First-principles data

[PET-OMat-S (machine-learned potential)] cubic AsCa6N2Sb (Fm-3m, no. 225), +1.2% biaxial strain in the (110) plane: volume = 22.9 Å³ per atom
[DFT (LDA)] trigonal AuInSSe (P3m1, no. 156): calculated band gap = 0.00 eV
[DFT-PBEsol] Pb6SSe2Te3 (C2/m), +3.6% biaxial strain in the (001) plane (remark: doubtful: the gap is so narrow that the bands may be crossed or inverted): calculated band gap = 0.14 eV
[DFT (LDA)] Mo2Re2S5Se3 (Pm), -0.8% uniaxial strain along [010]: calculated band gap = 0.00 eV
[MACE-MPA-0 (machine-learned potential)] tetragonal intermetallic Ni5Pd3 (I4/mmm, no. 139): volume = 12.7 Å³ per atom
[rev-vdW-DF2] MoSeTe (P-6m2), +2.25% biaxial strain in the (0001) plane, other dimensions held: energy relative to the unstrained cell = 12.31 meV/atom, mean in-plane stress, positive in tension = 3.763 GPa
[DFT-r2SCAN] CsCl-type CsH (Pm-3m, no. 221), +1.5% shear strain between [110] and [001] (remark: doubtful): electron effective mass = 0.39 electron masses
[DFT-PBE] monoclinic GeNi3PdSi3 (Pm, no. 6): volume = 13.3 Å³ per atom
[DFT-PBEsol] tetragonal hafnium zirconium oxide (HfZrO4) (P-4m2, no. 115), +2.25% shear strain between [001] and [110] (remark: without LO-TO splitting): highest zone-center phonon = 656 cm⁻¹
[DFT (LDA)] rocksalt NTi, at 12 GPa (remark: without LO-TO splitting): highest zone-center phonon = 593 cm⁻¹
[MACE-MPA-0 (machine-learned potential)] cubic potassium silver lithium sulfide (KAg3Li4S4) (P-43m, no. 215): volume = 19.9 Å³ per atom
[DFT-PBE] ScNi5 (P6/mmm): lattice constant a = 4.747 Å, lattice constant c = 3.964 Å, density = 7.263 g/cm³, mean distance to the nearest neighbour = 2.447 Å; vs lab value: a = 4.69, c = 3.887 Å (diffraction)
[DFT-r2SCAN] trigonal ClNZn2 (P3m1, no. 156), +2% biaxial strain in the (0001) plane: calculated smallest direct gap = 0.353 eV; vs lab value: unstrained ClNZn2 (Pna21): band gap 3.21 eV
[DFT-r2SCAN] orthorhombic intermetallic Ag2CuSn (Pmm2, no. 25), +0.5% uniaxial strain along [001]: lattice constant a = 4.616 Å, lattice constant b = 5.995 Å, lattice constant c = 5.020 Å, density = 9.516 g/cm³, mean distance to the nearest neighbour = 2.841 Å, shortest distance from Cu to its first shell of neighbours = 2.833 Å
[AM05] monoclinic hafnium niobium carbide (HfNb5C5) (Cm, no. 8): density of states within about 0.4 eV of the Fermi level = 0.286 states/eV per atom
[DFT (LDA)] GaB3N2P2 (Imm2): volume = 13.8 Å³ per atom
[DFT-r2SCAN] trigonal hafnium titanium aluminum carbide (Hf3TiAl2C2) (P3m1, no. 156), -1.5% biaxial strain in the (10-10) plane: density of states within about 0.2 eV of the Fermi level = 0.299 states/eV per atom, mean in-plane stress, positive in tension = -5.342 GPa
[DFT-PBEsol] AgCu2Al (F-43m), at 6 GPa: density of states within about 0.2 eV of the Fermi level = 0.256 states/eV per atom, mean Fermi velocity = 12.61 10⁵ m/s
[DFT-PBE] SSeSnZn, free-standing 2D crystal (remark: doubtful: it relaxed to a cell whose proportions differ from the given one's by over 8%): ionization energy = 5.35 eV
[DFT-r2SCAN] CuPt-ordered GaInSb2: energy relative to the C222 structure = -231.3 meV/atom
[DFT-r2SCAN] orthorhombic tungsten titanium oxide (WTiO4) (Cmmm, no. 65), +1% biaxial strain in the (010) plane: density of states within about 0.2 eV of the Fermi level = 0.646 states/eV per atom
[DFT-PBE] CoNi3Si8 (C2/m), +1% uniaxial strain along [010], other dimensions held: density of states within about 0.4 eV of the Fermi level = 0.201 states/eV per atom
[DFT-PBEsol] orthorhombic intermetallic Co2NiAgAl4 (Pmmm, no. 47): lattice constant a = 2.877 Å, lattice constant b = 5.784 Å, lattice constant c = 6.021 Å, density = 6.503 g/cm³, mean distance to the nearest neighbour = 2.479 Å, shortest distance from Al to its first shell of neighbours = 2.420 Å
[DFT-PBEsol] orthorhombic tantalum carbide (Ta2C) (Pbcn, no. 60): density = 15.21 g/cm³, mean distance to the nearest neighbour = 2.163 Å, lattice constant a = 4.903 Å, lattice constant b = 6.204 Å, lattice constant c = 5.368 Å, mean distance from the Ta site to its 3 nearest neighbours = 2.176 Å; vs lab value: Ta2C (hexagonal): density 15.1 g/cm³ (298 K)
[DFT-r2SCAN] orthorhombic Ge2LiMnO6 (C222, no. 21): largest spin moment on one atom = 3.640 μB
[PBE+D3] monoclinic Te (C2/m, no. 12): density of states within about 0.4 eV of the Fermi level = 0.549 states/eV per atom, energy relative to the P3121 structure = 25.64 meV/atom
[HSE06@PBE] tetragonal tin sulfide (SnS2) (I4/m, no. 87): calculated band gap = 1.14 eV; vs lab value: SnS2 (P-3m1): band gap 2.34 eV (indirect absorption edge at 5-300 K)
[SevenNet-0+D3(BJ) (machine-learned potential)] Ga4Se3S (P3m1), +2% biaxial strain in the (0001) plane: energy relative to the unstrained cell = 5.550 meV/atom, mean in-plane stress, positive in tension = 1.830 GPa
[SevenNet-l3i5 (machine-learned potential)] monoclinic lithium copper aluminum oxide (LiCu3Al4O8) (C2, no. 5): formation energy = -2.11 eV per atom
[DFT-r2SCAN] δ-NV (remark: doubtful: two programs disagree under PBEsol): elastic Debye temperature = 857.9 K; vs lab value: Debye temperature 420 K (B1, calorimetric, computed per mole of metal atoms only, low-temperature specific heat)
[DFT-PBEsol] GeSiCSn (R3m): formation energy = 0.36 eV per atom
[HSE06@PBE] monoclinic SSeSn (P21/m, no. 11): calculated smallest direct gap = 1.667 eV